{"compound": "Bi2IInS4", "space_group": "C2/m", "method": "WC", "me* [m_0]": 0.35}
{"compound": "BaLa2O6Sr3", "space_group": "C2", "method": "vdW-DF-cx", "remark": "doubtful: it includes the strain energy of another functional's geometry", "formation energy [eV per atom]": -3.0}
{"compound": "GeS4Sn2Zn", "space_group": "Pm", "method": "rVV10", "remark": "without LO-TO splitting", "highest-frequency Γ mode without LO–TO splitting [cm⁻¹]": 313}
{"compound": "Ge2Pd5Y", "space_group": "Immm", "method": "GGA-PBEsol", "formation energy [eV per atom]": -0.7}
{"compound": "Hg3Mn3Se2Te4", "space_group": "P3m1", "method": "HSE", "theoretical band gap [eV]": 0.0}
{"compound": "MnZnZr2", "space_group": "P4/mmm", "method": "HSE", "C13 [GPa]": 90.67, "C33 [GPa]": 206.7, "C44 [GPa]": 84.15, "Voigt-Reuss-Hill Poisson ratio ν_VRH": 0.275, "aggregate compressional wave velocity VP [km/s]": 5.524, "shear sound speed (polycrystalline) [km/s]": 3.077}
{"compound": "Ni5Si2", "space_group": "C2/c", "method": "GGA-PBEsol", "remark": "doubtful: it relaxed to a cell whose proportions differ from the given one's by over 8%; without LO-TO splitting", "highest-frequency Γ mode without LO–TO splitting [cm⁻¹]": 422}
{"compound": "C24H18N6", "space_group": "P-1", "system": "+1.2% biaxial strain in the (010) plane", "method": "HSE06+D3", "V/N [Å^3/atom]": 10, "experiment": "unstrained C24H18N6 (P-1): volume 10.20 Å³/atom (298 K, diffraction)"}